First-principles data

Formula & Space group & System & Method & Remark & Result & experiment \\
\hline
potassium tetrachloroaurate(III) & I4/mcm, no. 140 & (100)-oriented surface, film thickness 10.6 Å & LDA & - & ionisation energy 7.12 eV & - \\
Ti4CN(100) & I-4m2, no. 119 & film thickness 6.2 Å & LDA & - & average DOS within approximately ±0.2 eV of the Fermi level 0.724 states/eV per atom & - \\
arsenic selenide & - & V_Se (q = 0) (site 1 of 3) in a sheet, simulation box of 30 atoms & PBE0@PBE & - & computed largest eigenvalue gap in the neighborhood of the Fermi level 2.228 eV; computed occupied-unoccupied gap 2.228 eV & - \\
Ag6AsPO8 & P23 & - & PBEsol & - & ρ 6.655 g/cm^3; mean NN distance 1.897 Å; a-axis lattice constant 6.035 Å; average distance d_avg from P to the 4 nearest atoms 1.565 Å; average distance d_avg from As to the 4 nearest atoms 1.727 Å & - \\
PbSnSTe & Cm & - & PBEsol & - & a-axis lattice constant 7.463 Å; unit cell dimension b 4.309 Å; lattice constant c 7.438 Å; ρ 7.154 g/cm^3; mean NN distance 2.973 Å; average distance d_avg from Te to the 6 nearest atoms 3.158 Å & - \\
Na2H & P-3m1, no. 164 & - & PBEsol+D3(BJ) & - & average DOS within approximately ±0.4 eV of the Fermi level 0.204 states/eV per atom & - \\
pentatantalum trisilicide & Fmmm, no. 69 & Ta_Si (q = 0) (10-fold site), Si-rich limit, 32-atom supercell & LDA & - & defect formation enthalpy ΔH_f 4.55 eV & - \\
Sn4As3 & R-3m, no. 166 & V_As (q = 0) (site 1 of 2), simulation box of 28 atoms & PBEsol & - & average DOS within approximately ±0.4 eV of the Fermi level 0.380 states/eV per atom & - \\
YCu & Pm-3m, no. 221 & La_Y, 12.5% La doping & r2SCAN & - & average DOS within approximately ±0.4 eV of the Fermi level 0.660 states/eV per atom & - \\
TiSi2TaC4 & P3m1 & V substituting for Ti, 1 in 4 & RPBE & doubtful: it includes the strain energy of another functional's geometry & ΔE_sub 0.76 eV & - \\
Mn2CoNi(110) & P4/mmm, no. 123 & film thickness 6.1 Å & PBE & - & computed bandgap 0.00 eV & - \\
Mg6SSe2Te3 & Cm, no. 8 & - & PET-OMAD-S (machine-learned potential) & - & incompressibility 40 GPa & - \\
InC & P6_3/mmc, no. 194 & - & PBEsol & - & average DOS within approximately ±0.2 eV of the Fermi level 0.443 states/eV per atom; mean magnitude of the group velocity on the Fermi surface 6.155 10⁵ m/s & - \\
ZnCd3Te4 & P-43m & - & bond-order (force field) & - & V/N 32.3 A^3/atom & - \\
β-silicon nitride(0001) & P6_3/m, no. 176 & film thickness 7.3 Å & PBEsol & - & computed minimum vertical band gap 1.898 eV & bulk Si3N4 (Fd-3m): band gap 4.85 eV (powder, soft X-ray emission and absorption) \\
InTiF4 & P-43m, no. 215 & - & SevenNet-l3i5 (machine-learned potential) & - & arithmetic mean of the Voigt and Reuss shear moduli 3.48 GPa; VRH-averaged elastic modulus E 9.60 GPa; elastic stiffness coefficient c11 15.25 GPa; elastic stiffness coefficient c12 12.46 GPa; elastic stiffness coefficient c44 6.30 GPa & - \\
Pb6S5Se(10-10) & P-3m1, no. 164 & film thickness 7.3 Å & PBEsol & - & γ_surf 0.42 J/m^2 & - \\
TiNbCoRu & Imma & - & PBE & doubtful: it includes the strain energy of another functional's geometry & mixing energy relative to TiNbRu2 and TiNbCo2 in the P4/mmm structure -1.008 meV atom⁻¹ & - \\
Hf2SnSiO8 & Cmm2 & neutral O vacancy (site 2 of 4), 24-atom cell & r2SCAN & - & mean radial displacement of the defect's first coordination shell (positive outward) -0.108 Å; maximum host-atom displacement 0.629 Å & - \\
Hg2Zn2S3Se & P3m1 & (11-20) surface, 6.1 Å film & PBE & - & mean NN distance 2.389 Å; slab thickness between the outermost nuclei 4.583 Å; min. internuclear distance 2.268 Å & - \\
monoclinic lithium metazirconate(010) & - & film thickness 9.1 Å & SevenNet-0 (machine-learned potential) & - & γ_surf 2.07 J/m^2 & - \\
Au5Sb & R32, no. 155 & - & PBEsol & - & average DOS within approximately ±0.4 eV of the Fermi level 0.283 states/eV per atom & - \\
InGaN2 & R3m, no. 160 & Sn_In, 1 of 7 replaced & r2SCAN & - & computed largest eigenvalue gap in the neighborhood of the Fermi level 0.529 eV; computed occupied-unoccupied gap 0.000 eV & In0.5Ga0.5N (alloy, wurtzite, P63mc): band gap 1.75 eV (film, 295 K, optical absorption) \\
Mg2CdZnO4 & P4mm, no. 99 & - & PBE & doubtful: it includes the strain energy of another functional's geometry & formation energy per atom -1.91 eV atom⁻¹ & - \\